{"formula": "InAl3AsSb3", "sg": "Cm, No. 8", "xc": "SevenNet-0 (machine-learned potential)", "volume [Å³/atom]": 29.6}
{"formula": "ScHf4Cu", "sg": "P4/mmm", "xc": "PET-MAD-S 1.6 (machine-learned potential)", "volume [Å³/atom]": 20.9}
{"formula": "Cs2GeClBr5", "sg": "I4mm", "xc": "PET-OMAD-S+D3(BJ) (machine-learned potential)", "volume [Å³/atom]": 30.0}
{"formula": "MgCd3Zn2Se6", "sg": "P3m1, No. 156", "xc": "DFT-PBEsol", "volume [Å³/atom]": 25.8}
{"formula": "Nowotny–Juza LiZnP", "xc": "PBEsol+D3", "volume [Å³/atom]": 14.9, "lab value": "volume 16.08 Å³/atom (diffraction)"}
{"formula": "ZrVSb", "sg": "I4/mmm, No. 139", "xc": "MS1", "volume [Å³/atom]": 19.3}
{"formula": "Y4Au3Li", "sg": "P4/mmm, No. 123", "case": "-2.4% biaxial strain parallel to (001)", "xc": "DFT (LDA)", "volume [Å³/atom]": 21.8}
{"formula": "GeSi5C5Sn", "sg": "P3m1, No. 156", "xc": "GFN1-xTB (tight binding)", "volume [Å³/atom]": 13.0}